DFT-HSE06 run on tetragonal F5 Fr2 Rh1 (P4/mmm), under biaxial strain of -3% in the (001) plane, other dimensions fixed finished: theoretical E_gap = 2.40 eV
DFT-HSE06 run on tetragonal Ba3 Ga1 O5 (I4/mcm) finished: ΔH_f = -2.24 eV/atom
DFT-HSE06 run on monoclinic Ge1 Mg3 S8 Zn3 (C2/m) finished: theoretical minimum direct energy gap = 1.235 eV
DFT-PBEsol run on triclinic Br4 Cl2 In1 Li2 Rb1 (P1̄) finished: cell volume per atom = 30.3 A^3/atom
DFT-PBEsol run on tetragonal Cd1 Na1 Rb1 Se2 (I4̄m2) finished: reciprocal of the direction-averaged inverse hole effective mass = 0.398 m₀, isotropic shear modulus μ (Hill approximation) = 9.79 GPa, Hill-averaged Young's modulus = 25.50 GPa, c11 = 49.60 GPa, c12 = 10.93 GPa
DFT-r2SCAN run on Ni2GeSb (P-6m2) finished: out-of-plane (c-axis) ρλ product = 10.98 10⁻¹⁶ Ω m²
DFT-PBEsol run on tetragonal C1 Ca2 La4 N1 Sn2 (I4/mmm) finished: polycrystalline transverse sound velocity = 2.842 km/s, Θ_D (elastic) = 317.5 K
PET-OMat-S (machine-learned potential) run on tetragonal Ag4 Ni1 Rh1 (I422) finished: cell volume per atom = 16.9 A^3/atom
SG4 run on rhombohedral In2 S2 Se1 (R3̄m) (remark: doubtful) finished: average high-frequency dielectric constant = 9.948, long-wavelength index of refraction (isotropic average) = 3.154
PET-OMat-S (machine-learned potential) run on triclinic Al1 Na1 Se3 Sn1 Te1 (P1), under 6 GPa finished: cell volume per atom = 25.3 A^3/atom
DFT-HSE06 run on hexagonal In1 Sc1 Se2 (P6₃/mmc), under biaxial strain of +1% in the (0001) plane finished: unit-cell parameter a = 3.944 Å, c lattice constant = 15.36 Å, mass density = 5.100 g cm⁻³, mean NN distance = 2.863 Å, shortest Sc nearest-neighbour distance = 2.731 Å, maximum first-shell Sc–neighbour separation r_max = 2.731 Å
HSE06+D3(BJ) run on monoclinic Au2 H2 S1 Se1 (Cm) finished: cell volume per atom = 18.5 A^3/atom
DFT-PBEsol run on V2AgGa (P4/mmm) finished: bulk modulus = 168 GPa
mBEEF run on rutile-type IrO₂, uniaxial strain ε = -2% along [110] finished: cell volume per atom = 10.4 A^3/atom [experiment: unstrained IrO2 (P42/mnm): volume = 10.68 Å³/atom (diffraction)]
r²SCAN+SOC run on monoclinic ordered Al₂As₀.₅Sb₀.₅Bi (P2/m) (remark: doubtful: it includes the strain energy of another functional's geometry) finished: ΔH_f = 0.06 eV/atom
DFT-r2SCAN run on TiPd5Si4 (P4/mmm) finished: mass density = 8.028 g cm⁻³, mean NN distance = 2.585 Å, unit-cell parameter a = 3.019 Å, c lattice constant = 15.71 Å, avg. 1NN shell distance (Pd site) = 2.811 Å
PBEsol+DMFT run on trigonal C4 Nb2 Si1 Ta1 (P3m1) finished: largest long-lived d-shell local moment in the paramagnetic state = 0.115 μ_B, largest equal-time local magnetic moment of any d shell = 1.645 μ_B, m*/m_band = 1.051
RPA@r²SCAN run on triclinic As1 Br1 Cl2 (P1) (remark: doubtful: it includes the strain energy of another functional's geometry) finished: ΔH_f = -0.70 eV/atom
DFT-r2SCAN run on trigonal Cd1 Se6 Zn5 (P3m1) finished: cell volume per atom = 23.7 A^3/atom
DFT-r2SCAN run on monoclinic Be1 Cu1 Ga1 Te3 (Cm) finished: ΔH_f = -0.36 eV/atom
DFT-r2SCAN run on tetragonal ordered InP₀.₆As₀.₄ (I4̄m2) finished: polycrystalline transverse sound velocity = 2.522 km/s, Θ_D (elastic) = 279.6 K
DFT-r2SCAN run on Ti2ZnGa3 (R-3m) finished: theoretical E_gap = 0.00 eV
rVV10 run on trigonal In1 S3 Si1 (P3̄1m), under biaxial strain of +1% in the (0001) plane finished: theoretical E_gap = 0.78 eV
DFT-HSE06 run on tetragonal Cs1 Li1 S2 Zn1 (I4̄m2) finished: highest zone-center phonon frequency of the computed cell = 427.1 1/cm